At the PW91 level, D022 tantalum trialuminide (remark: doubtful: differences from other cells or methods may come from unequal k-meshes, smearings or other settings; without LO-TO splitting) shows a highest Γ-point phonon frequency of 353 cm^-1.

At the Stillinger-Weber (force field) level, Zn2SSe (P3m1) (remark: without LO-TO splitting) shows a highest Γ-point phonon frequency of 446 cm^-1.

According to PBE+D3(BJ), trigonal Ga4TeSe2S (P3m1, #156) (-3.6% biaxial strain in the (0001) plane, other dimensions held) (remark: without LO-TO splitting) has a highest Γ-point phonon frequency of 334 cm^-1.

According to DFT (PBEsol), trigonal CdSnSe2 (P3m1, #156) (on the lattice of CdZnSe2) (remark: without LO-TO splitting) has a highest Γ-point phonon frequency of 258 cm^-1.

At the DFT (PBE) level, BaSrF4 (P4/mmm) (+2% biaxial strain in the (100) plane) (remark: without LO-TO splitting) shows a highest Γ-point phonon frequency of 316 cm^-1.

According to WC, cubic BaSn3 (Pm-3m, #221) (remark: without LO-TO splitting) has a highest Γ-point phonon frequency of 142 cm^-1.

At the DFT (PBE) level, Fe3Sb (Pm-3m) (remark: without LO-TO splitting) shows a highest Γ-point phonon frequency of 241 cm^-1.

At the rev-vdW-DF2 level, cubic tungsten(VI) sulfide (Pm-3m, #221) (+2.4% biaxial strain in the (111) plane, other dimensions held) (remark: without LO-TO splitting) shows a highest Γ-point phonon frequency of 329 cm^-1.

According to MACE-MPA-0 (machine-learned potential), cassiterite (tin(IV) oxide) (+3% biaxial strain in the (001) plane) (remark: without LO-TO splitting) has a highest Γ-point phonon frequency of 660 cm^-1. In the lab, unstrained SnO2 (P42/mnm) shows a highest zone-centre phonon of 781 cm⁻¹ (Raman).

At the DFT (PBE) level, rocksalt sodium fluoride (Fm-3m, #225) (remark: without LO-TO splitting) shows a highest Γ-point phonon frequency of 229 cm^-1. Experimentally, NaF (Fm-3m) has a highest zone-centre phonon of 250.5 cm⁻¹.

According to PET-OMAD-S (machine-learned potential), orthorhombic Ba2GaNbO6 (Pmm2, #25) (remark: doubtful; without LO-TO splitting) has a highest Γ-point phonon frequency of 668 cm^-1.

According to PET-OMat-S (machine-learned potential), tetragonal La2NiGeO6 (P4/mmm, #123) (remark: without LO-TO splitting) has a highest Γ-point phonon frequency of 689 cm^-1.

According to PET-MAD-S 1.6 (machine-learned potential), Tl2SnPbI6 (P4/mmm) (remark: without LO-TO splitting) has a highest Γ-point phonon frequency of 131 cm^-1.

According to r2SCAN meta-GGA, ZrN (P63/mmc) (-1% uniaxial strain along [0001]) (remark: without LO-TO splitting) has a highest Γ-point phonon frequency of 640 cm^-1.

At the MEAM (force field) level, titanium(III) nitride (-0.75% uniaxial strain along [111]) (remark: without LO-TO splitting) shows a highest Γ-point phonon frequency of 548 cm^-1.

According to SevenNet-l3i5 (machine-learned potential), rhombohedral Bi2ScFeO6 (R3, #146) (remark: without LO-TO splitting) has a highest Γ-point phonon frequency of 612 cm^-1.

According to SCC-DFTB (tight binding), 2H-elemental silicon (-1.5% biaxial strain in the (0001) plane) (remark: without LO-TO splitting) has a highest Γ-point phonon frequency of 515 cm^-1. In the lab, unstrained Si (4-layer polytype, P63/mmc) shows a highest zone-centre phonon of 516 cm⁻¹ (powder, Raman at room temperature).

At the DFT (PBEsol) level, trigonal Rb2PdC2 (P-3m1, #164) (remark: without LO-TO splitting) shows a highest Γ-point phonon frequency of 1841 cm^-1. When Rb2PdC2 (P-3m1) is measured, the highest zone-centre phonon is 1842 cm⁻¹ (powder, Raman).

According to DFT (PBE), orthorhombic Cd2ZnTe3 (Imm2, #44) (+1.5% uniaxial strain along [001]) (remark: without LO-TO splitting) has a highest Γ-point phonon frequency of 193 cm^-1.

According to DFT (PBE), trigonal Pb2SnSe3 (P-3m1, #164) (at 3 GPa) (remark: without LO-TO splitting) has a highest Γ-point phonon frequency of 158 cm^-1.

At the bond-order (force field) level, zinc telluride (+2% biaxial strain in the (001) plane) (remark: without LO-TO splitting) shows a highest Γ-point phonon frequency of 238 cm^-1. As measured, unstrained ZnTe (zinc blende, F-43m) has a highest zone-centre phonon of 177 cm⁻¹ (single crystal, 300 K, off-resonance Raman).

At the r2SCAN meta-GGA level, cubic NiAl2 (Fm-3m, #225) (remark: without LO-TO splitting) shows a highest Γ-point phonon frequency of 319 cm^-1.

According to PET-OMAD-S (machine-learned potential), cubic Ag3Au (Pm-3m, #221) (on the lattice of Ag3In) (remark: without LO-TO splitting) has a highest Γ-point phonon frequency of 142 cm^-1.

At the DFT-LDA level, a two-dimensional crystal of zirconium disulphide (on the lattice of TiS2) (remark: without LO-TO splitting) shows a highest Γ-point phonon frequency of 385 cm^-1.

According to PET-OMat-S (machine-learned potential), cubic YHg (Pm-3m, #221) (+2% biaxial strain in the (001) plane, other dimensions held) (remark: without LO-TO splitting) has a highest Γ-point phonon frequency of 80 cm^-1.

According to SevenNet-l3i5 (machine-learned potential), B2 VRu (Pm-3m) (-2% biaxial strain in the (001) plane) (remark: without LO-TO splitting) has a highest Γ-point phonon frequency of 60 cm^-1.

According to SevenNet-0 (machine-learned potential), cubic BaCaHf2O6 (Fm-3m, #225) (remark: without LO-TO splitting) has a highest Γ-point phonon frequency of 823 cm^-1.

At the r2SCAN meta-GGA level, ZrNbCN (P4/mmm) (remark: without LO-TO splitting) shows a highest Γ-point phonon frequency of 577 cm^-1.

According to DFT (PBEsol), rhombohedral zinc metasilicate (R32, #155) (remark: without LO-TO splitting) has a highest Γ-point phonon frequency of 795 cm^-1.

According to GFN1-xTB (tight binding), orthorhombic IrNi3Si8 (Cmmm, #65) (remark: without LO-TO splitting) has a highest Γ-point phonon frequency of 290 cm^-1.

According to PET-OMat-S+D3(BJ) (machine-learned potential), delafossite copper indium oxide (-1% uniaxial strain along [0001]) (remark: without LO-TO splitting) has a highest Γ-point phonon frequency of 658 cm^-1. Experimentally, unstrained CuInO2 (3-layer polytype, R-3m) has a highest zone-centre phonon of 678 cm⁻¹ (powder, Raman).

At the DFT (PBE) level, AgInPCl (P3m1) (+3% biaxial strain in the (10-10) plane) (remark: without LO-TO splitting) shows a highest Γ-point phonon frequency of 310 cm^-1.